Compound; Space group; Case; Method; Remark; Result; measured
CuSnF6; P-1; -; MACE-MPA-0 (machine-learned potential); doubtful; atomic volume 14.8 A^3/atom; volume 13.44 Å³/atom (diffraction)
Ag2Cu; P4/mmm; -; r2SCAN meta-GGA; -; ΔEf 0.09 eV atom⁻¹; -
Sr4BeCdP2As2; Pm; -; HSE06 hybrid DFT; -; atomic volume 28.1 A^3/atom; -
MgSnPbTe3; Imm2; -; r2SCAN meta-GGA; doubtful; "mean clamped-ion dielectric constant 19.46; n∞ (orientational average) 4.411"; -
GaB4N3P2; Cm; -; HSE06 hybrid DFT; -; ΔEf -0.38 eV atom⁻¹; -
CaMgAl4; F-43m; -; DFT (PBEsol); -; "orientationally averaged unscreened plasma frequency 6.631 eV; directionally averaged resistivity–mean free path product 9.826 10⁻¹⁶ Ω m²; Poisson's ratio (Hill) 0.311; polycrystalline longitudinal sound velocity 6.323 km/s; transverse wave speed cT in a polycrystalline solid 3.314 km/s; Debye temperature from elastic constants 407.8 K"; -
CaMg2La; Immm; -; HSE06 hybrid DFT; -; atomic volume 31.6 A^3/atom; -
β-carborundum; -; biaxially strained by -0.5% in the (111) plane; EDIP (force field); -; "E(ε) − E(0) 0.832 meV/atom; direction-averaged in-plane stress σip (positive for tension) -2.584 GPa"; -
ordered Cs0.5K0.5Li2As0.5P0.5; Pmm2; -; DD-RSH-CAM; -; theoretical bandgap energy 1.77 eV; -
Mn2FeCoAl8; I4/mmm; -; AM05; -; ΔEf -0.33 eV atom⁻¹; -
VGe2I6; C2/m; -; LC-ωPBE; -; theoretical bandgap energy 6.31 eV; -
YZrPd2; Amm2; -; PET-MAD-S 1.6 (machine-learned potential); -; ΔEf -0.78 eV atom⁻¹; -